Calculated properties

Y2MgAu2 (P4/mbm)
functional: DFT (r2SCAN)
volume: 24 Å³/atom

La2Cu2O5 (P-1)
functional: DFT (r2SCAN)
volume: 13 Å³/atom
measured: La2Cu2O5 (Pbam): volume = 12.52 Å³/atom (296 K, diffraction)

C22H30MgN4O12 (P-1)
functional: r2SCAN+rVV10
volume: 9 Å³/atom

GdPdSb (P63mc)
functional: DFT (r2SCAN)
volume: 23 Å³/atom

RbNa4Ag3F12 (Im-3)
functional: DFT (r2SCAN)
volume: 14 Å³/atom

YIrB4 (Pbam)
functional: DFT (r2SCAN)
volume: 10 Å³/atom

SrCaMgAl (F-43m)
functional: DFT (r2SCAN)
volume: 30 Å³/atom

Ca2Rh2In (P4/mbm)
functional: DFT (r2SCAN)
volume: 21 Å³/atom

BiPt4Te8 (R-3m)
functional: r2SCAN+rVV10
volume: 30 Å³/atom

CsCaAs (P4/nmm)
functional: r2SCAN+rVV10
volume: 36 Å³/atom

BaLaMn2O5 (P4/mmm)
functional: r2SCAN+U
volume: 14 Å³/atom

SrAg2InAl (Imm2)
functional: DFT (r2SCAN)
volume: 24 Å³/atom